With mBEEF, we obtain for In$_{2}$S$_{3}$ (Cc) (-4.5% uniaxial strain along [010]) an average electron effective mass of 0.28 mₑ.
In experiments on NaH (Fm-3m), the volume is 14.53 Å³/atom (diffraction). Calculations on NaH (Fm-3m) with WC yield a mean atomic volume of 14 Å³/atom.
Calculations on FeTi2Ga2 (P4/mbm) (-3% biaxial strain in the (001) plane) with DFT-PBEsol yield a length of lattice vector a of 6.163 Å, a c-axis length of 3.720 Å, a density of 6.841 g/cm³, an average nearest-neighbor distance of 2.434 Å, a shortest Ga–X distance (X in the first shell) of 2.388 Å and a largest Ga–ligand distance in the first coordination shell of 2.664 Å.
With hybrid DFT (HSE06), we obtain for In$_{3}$PAs$_{2}$ (P4/mmm) a mean atomic volume of 22 Å³/atom.
Calculations on CoNi$_{3}$Ge$_{2}$ (P4mm) (+0.8% biaxial strain in the (001) plane) with PET-OMat-S (machine-learned potential) yield a ΔE vs. the undeformed cell of 1.245 meV per atom and an average in-plane stress (tensile positive) of 1.993 GPa.
Calculations on Ti$_{2}$MnRu$_{3}$ (P4/mmm) with WC yield a DOS within ~0.2 eV of E$_{F}$ of 0.758 states/eV per atom, a spin polarisation near the Fermi level of 67.23 % and a maximum spin magnetic moment on a single atom of 2.945 μB.
Calculations on C$_{4}$H$_{6}$ (C2/m) (-2.25% biaxial strain in the (001) plane) with rVV10 yield an average electron effective mass of 0.68 mₑ.
Calculations on Ta$_{2}$Cd (I4/mmm) with AM05 (remark: without LO-TO splitting) yield a highest-frequency Γ mode without LO–TO splitting of 173 1/cm.
Calculations on HfTi$_{2}$SiC$_{4}$ (P3m1) with RPA@r2SCAN yield a formation energy from the elements of -0.2 eV/atom.
Calculations on Mo$_{2}$RuNiSi$_{2}$ (R3m) with SOGGA11 yield a DOS within ~0.4 eV of E$_{F}$ of 0.943 states/eV per atom and a maximum spin magnetic moment on a single atom of 0.000 μB.
With DFT (r2SCAN), we obtain for NiSi (Pmmn) (+3.38% shear strain between [001] and [010]) a DOS within ~0.2 eV of E$_{F}$ of 0.260 states/eV per atom, an average v$_{F}$ of 6.112 10⁵ m/s, a ΔE vs. the undeformed cell of 5.554 meV per atom and a shearing stress of 4.643 GPa.
Calculations on K$_{2}$SrZn$_{2}$Se$_{3}$S (P-1) with SevenNet-0 (machine-learned potential) yield a polycrystalline shear modulus in the Voigt-Reuss-Hill approximation of 9.88 GPa, a modulus of elasticity (Hill average) of 25.97 GPa, a maximum zone-centre vibrational frequency of the computational cell of 285.5 1/cm, a relative energy E$_{rel}$ (reference: Cm ordering) of -7.779 meV per atom, a Hill-averaged Poisson ratio of 0.315 and a polycrystalline longitudinal sound velocity of 3.160 km s⁻¹.
Calculations on Ba$_{2}$UCrO$_{6}$ (Fm-3m) with DFT-PBEsol (remark: doubtful) yield a maximum spin magnetic moment on a single atom of 2.234 μB.
Calculations on Rb$_{2}$I$_{3}$BrF$_{2}$ (Amm2) (Amm2 order with 0% unlike pairs) with DFT (LDA) (remark: doubtful: it includes the strain energy of another functional's geometry) yield a formation energy from the elements of -1.6 eV/atom.
Calculations on Mg$_{3}$Be$_{2}$Se$_{4}$Te (Imm2) with MVS yield a calculated energy band gap of 2.4 eV.
With DFT-PBEsol, we obtain for Ga$_{2}$Al$_{5}$P$_{7}$ (R3m) a mean atomic volume of 20 Å³/atom.